Calculated properties

| Crystal | Symmetry | Case | observed | Theory | Cell volume per atom [Å^3/atom] |
|---|---|---|---|---|---|
| SrY$_2$CoO$_5$ | #71 | -1.2% biaxial strain in the (001) plane | - | PET-OMat-S (machine-learned potential) | 13.4 |
| Hf$_3$Zr$_2$C$_4$N | #160 | - | - | DFT (PBEsol) | 12.3 |
| NiSi | #59 | -1.5% uniaxial strain along [001] | unstrained NiSi (Pnma): volume = 12.09 Å³/atom (diffraction) | DFT (r2SCAN) | 11.3 |
| W$_2$Ta | #139 | - | - | SevenNet-0 (machine-learned potential) | 16.8 |